Calculated properties

Calculations on Cu<sub>2</sub>Ti [#191] with DFT (r2SCAN) yield a cell volume per atom of 13.0 A^3/atom. With PET-OMat-S (machine-learned potential), we obtain for Al<sub>2</sub>NbTi [#123] (2/2 superlattice) a compression modulus of 126 GPa. Calculations on B19 AuTi [#51] with MS2 yield a near-Fermi-level density of states (DOS, window half-width ≈ 0.4 eV) of 0.782 states/eV per atom, a DOS spin polarization near E<sub>F</sub> of 20.65 % and a maximum spin magnetic moment on a single atom of 0.912 Bohr magnetons. Experimentally, it has an ordered moment of 0.15 μB (orthorhombic Pmma, for Ti, neutron diffraction). Calculations on CdTi [#129] with hybrid DFT (HSE06) (remark: doubtful: it includes the strain energy of another functional's geometry) yield a formation enthalpy of -0.06 eV per atom. Calculations on wolframite-type scandium orthoniobate [#13] with DFT (r2SCAN) yield a cell volume per atom of 11.7 A^3/atom. Calculations on Al<sub>2</sub>In<sub>2</sub>NPSb<sub>2</sub> [#25] (1/1 superlattice) with DFT (PBEsol) yield a near-Fermi-level density of states (DOS, window half-width ≈ 0.4 eV) of 0.208 states/eV per atom. Calculations on Y3GaN [Pm-3m] with DFT (r2SCAN) yield a near-Fermi-level density of states (DOS, window half-width ≈ 0.4 eV) of 0.365 states/eV per atom. With HSE06+D3, we obtain for H<sub>2</sub>In<sub>2</sub>SSe [#6] (2/2 superlattice) a mass density of 3.972 g cm⁻³, a mean NN distance of 1.967 Å, a cell length a of 3.944 Å, a lattice parameter b of 21.26 Å, a unit cell dimension c of 3.945 Å and a conventional unit-cell parameter β of 120.0 deg.